* Sn3Si2 (space group I41/amd): hybrid DFT (HSE06) (remark: doubtful) calculated band gap 0.21 eV
* CaCuO2 (space group P4/mmm, No. 123), uniaxial strain ε = -1.5% along [110]: DFT (PBEsol) lowest optical phonon at the zone centre (negative if imaginary) 111.4 cm⁻¹
* Ti4PAsBi2 (space group P2/m, No. 10): hybrid DFT (HSE06) volume 19.2 Å³ per atom
* Cs5F4I (space group C2/m, No. 12): DD-r2SCANH calculated smallest direct gap 6.301 eV
* SrWO4 (space group P2/c, No. 13): DFT (PBEsol) shortest distance from W to another atom 1.780 Å
* KNaTeBr6 (space group P312): DFT (r2SCAN) lattice constant a 7.363 Å, lattice constant c 7.017 Å, density 3.373 g/cm³, mean distance to the nearest neighbour 2.816 Å, mean distance from Br to its 3 nearest neighbours 2.992 Å
* Cs2TeI3Cl3 (space group Fmm2): DFT (PBEsol) mean electronic relative permittivity 4.474, long-wavelength refractive index (mean over directions) 2.115
* MgSc2Sn (space group P4/mmm, No. 123): DFT (PBEsol) (remark: without LO-TO splitting) highest zone-center phonon 276 cm⁻¹
* Cd3ZnS3Se (space group P3m1, No. 156): MACE-MPA-0 (machine-learned potential) formation energy -0.65 eV per atom
* CuAlI4 (space group I-4, No. 82): DFT (PBEsol) elastic constant C33 21.25 GPa, elastic constant C44 11.81 GPa, Poisson's ratio (Hill average) 0.191, longitudinal speed of sound in a polycrystal 2.003 km/s, transverse speed of sound in a polycrystal 1.238 km/s, elastic Debye temperature 123.3 K
* Mg6Ga2N (space group Fm-3m, No. 225): MS0 density of states within about 0.2 eV of the Fermi level 0.425 states/eV per atom
* Pd5In (space group P4/mmm, No. 123): hybrid DFT (HSE06) formation energy -0.33 eV per atom
* CuIn3P2Se2 (space group P-4m2, No. 115): DFT (LDA) volume 24.0 Å³ per atom
* HfInS2 (space group R-3m, No. 166): DFT (PBEsol) elastic constant C13 6.03 GPa, elastic constant C33 97.34 GPa, elastic constant C44 2.36 GPa, Drude plasma energy (mean over directions) 4.492 eV, Drude plasma energy (in the basal plane) 5.249 eV, Drude plasma energy (along c) 2.333 eV
* BeCdGe2Bi4 (space group I-4, No. 82): hybrid DFT (HSE06) density of states within about 0.2 eV of the Fermi level 0.044 states/eV per atom
* BAl2N3 (space group Cc, No. 9), (100) biaxial strain, ε = +1%: PBE0-1/3 calculated band gap 5.58 eV
* TiAg2 (space group P4/nmm, No. 129): hybrid DFT (HSE06) (remark: doubtful) density of states within about 0.2 eV of the Fermi level 0.322 states/eV per atom
* FrAg3S2 (space group P-3m1, No. 164): DFT (r2SCAN) electron effective mass 0.50 electron masses
* Pb2Sn2SeS2Te (space group Cm, No. 8): HISS (remark: doubtful) hole mass (harmonic mean over directions) 0.702 m_e
* HgHfF6 (space group R-3, No. 148): SCAN+rVV10 (remark: doubtful: it relaxed to a cell whose proportions differ from the given one's by over 8%) volume 14.9 Å³ per atom
* MgScZr2N (space group P4/mmm): DFT (PBEsol) bulk modulus 122 GPa
* Ba2MnZn2As2O2 (space group I4/mmm, No. 139), (001) biaxial strain, ε = -1%: DFT (PBEsol) (remark: without LO-TO splitting) highest zone-center phonon 393 cm⁻¹
* Ga5P2As2Sb (space group Imm2, No. 44), constrained to the Al5P2As2Sb lattice: hybrid DFT (HSE06) calculated smallest direct gap 1.256 eV
* VMo5Ge2 (space group P-4m2, No. 115): hybrid DFT (HSE06) calculated band gap 0.00 eV
* NaRhS2 (space group P-3m1, No. 164): SG4 volume 17.5 Å³ per atom
* Cs2HgSiSe4 (space group I-4), on the lattice of Cs2HgGeSe4: hybrid DFT (HSE06) calculated band gap 2.30 eV
* ScHf3Ti2 (space group P-62m, No. 189): rev-vdW-DF2 formation energy 0.03 eV per atom
* Ti6BSi2 (space group P-62m): r2SCAN+rVV10 formation energy -0.72 eV per atom
* WO2 (space group Fm-3m, No. 225): DFT (r2SCAN) density of states within about 0.2 eV of the Fermi level 1.543 states/eV per atom, mean Fermi velocity 1.927 10⁵ m/s
* RbLaAu2Br6 (space group R3, No. 146): MACE-MPA-0 (machine-learned potential) volume 34.2 Å³ per atom
* ZnCd3Te3Se (space group R3m, No. 160): DFT (r2SCAN) density 5.635 g/cm³, mean distance to the nearest neighbour 2.635 Å, lattice constant a 8.980 Å, lattice constant c 10.94 Å, mean distance from the Zn site to its 4 nearest neighbours 2.624 Å
* defect chalcopyrite MnGa2Se4, (001) biaxial strain, ε = -3.6%: hybrid DFT (HSE06) lattice constant a 5.541 Å, lattice constant c 11.25 Å, density 4.905 g/cm³, mean distance to the nearest neighbour 2.434 Å, shortest distance from Se to its first shell of neighbours 2.415 Å, longest distance from Se to its first shell of neighbours 2.540 Å; vs lab value: unstrained MnGa2Se4 (defect chalcopyrite, I-4): a = 5.677, c = 10.761 Å